Calculated properties

SnSiO4 (Pmn2_1), (100) facet, 7.4 Å thick film
functional: PBE
E_vac − E_VBM: 6.46 eV

Sn5S3Se7 (Cm)
functional: PBE+D3(BJ)
hole effective mass (harmonic mean over directions): 0.728 m₀

half-Heusler MgCuBi (F-43m), (110) surface, 11.2 Å film
functional: PBEsol
DOS within ~0.2 eV of E_F: 0.209 states/eV per atom

Si4GeC3 (P-43m)
functional: PBE
a: 4.686 Å

monoclinic CuF2, (001) facet, 9.4 Å thick film
functional: RPBE
calculated band-gap energy: 0.00 eV

Sn2Si3C2Ge3 (R3m)
functional: r2SCAN
atomic volume: 19.2 Å3/atom

MoTaS3Te (P3m1), neutral sulfur vacancy (site 3 of 3), 24-site supercell
functional: PBE+D3(BJ)
DOS within ~0.4 eV of E_F: 0.588 states/eV per atom

Li2SiO3 (Cmc2_1), (110) facet, 9.3 Å thick film
functional: r2SCAN
average nearest-neighbour interatomic distance: 1.695 Å
film thickness (nucleus to nucleus): 9.253 Å
minimum atomic pair distance r_min: 1.566 Å

WSeS (P-6m2), vanadium substituting for tungsten (next to 3 S and 3 Se), with 8.33% vanadium
functional: PBE+D3(BJ)
remark: doubtful
total spin magnetic moment of the cell: 0.200 Bohr magnetons
maximum site-projected spin moment: 0.103 Bohr magnetons

YCuAsP (P4/nmm), (100) surface, 5.7 Å film
functional: r2SCAN
remark: doubtful: it includes the strain energy of another functional's geometry
surface energy: 1.45 J/m2

Cd4RbAs3 (C2/m)
functional: PET-OMAD-S (machine-learned potential)
atomic volume: 26.5 Å3/atom
experiment: Cd4RbAs3 (R-3m): volume 26.70 Å³/atom (200 K, diffraction)

skippenite (Bi2Se2Te) (R-3m), sheet, 1 layer
functional: r²SCAN+D4
conduction band minimum below the vacuum level: 4.69 eV